First-principles data

Formula, Symmetry, System, measured, Theory, Remark, Result
BaPtSn3, I4mm, -, -, RPBE, −0.60 eV on another face, *OH adsorption energy ΔE from RPBE -0.27 eV
Nb3SiTe6, "Pnma, No. 62", -, -, r²SCAN+D4, the magnetic order is undecided, largest site-resolved magnetic moment 0.18 μB; μ_0M_s 0.02 T; absolute spin polarisation at the Fermi level 8 %; energy gain of the FM state over the most stable alternative spin configuration 0.0 meV per magnetic atom
WIr2, Immm, -, -, r²SCAN, -, bulk modulus B 366 GPa
Ho5BeS4, "I4/m, No. 87", -, -, r²SCAN+rVV10, -, V/N 20.6 A^3/atom
KInTe2, I4/mcm, -, -, HSE06, -, calculated direct gap Eg^dir 2.01 eV; calculated band gap in the presence of spin-orbit coupling 1.60 eV
Ni2MnGa, "I4/mmm, No. 139", -, Ni2MnGa (Fm-3m): bulk modulus 133 GPa, r²SCAN, -, bulk modulus B 166 GPa
Sm3WO7, C2221, -, -, HSE06, 4f levels left out, calculated band-gap energy 1.44 eV
MgSiAsP, "I2_12_12_1, No. 24", carbon interstitial, -, "r²SCAN, against HSE06's band edges", -, "donor level below the CBM 1.09 eV; acceptor level position above Ev 1.80 eV; deepest defect transition level, from the nearer of the VBM and CBM 0.80 eV"
A15 Zr3Au, -, -, -, r²SCAN, -, net spin moment 0.00 μB per atom
AuSc3O6, P-1, -, -, r²SCAN+rVV10, -, net spin moment 0.00 μB per atom
Sr2YAg5S6, "C2/m, No. 12", -, -, r²SCAN, -, heat of formation -1.22 eV/atom
La2Rh3Ge, R-3m, (11-23) surface, -, r²SCAN, -, work function 3.10 eV
Sc7Ga2Te2, "Imm2, No. 44", -, -, r²SCAN, -, G 42 GPa; E 106 GPa
Y3Pd2, "R-3, No. 148", -, -, r²SCAN+rVV10, -, mass density 6.58 g/cm3; energy relative to competing phases 13 meV atom⁻¹; crystal binding energy relative to isolated atoms 5.10 eV/atom; density of states at the Fermi level 1.02 per eV per atom
Zn2TeSe, I-42d, -, "ZnSe0.5Te0.5 (alloy, F-43m): band gap 2.3 eV, band gap 2.12 eV", HSE06+D3, -, calculated direct gap Eg^dir 2.37 eV; calculated band gap in the presence of spin-orbit coupling 2.16 eV; mass density 5.66 g/cm3; energy relative to competing phases 13 meV atom⁻¹
BaRh2B2, I4/mmm, -, -, r²SCANh, -, heat of formation -0.65 eV/atom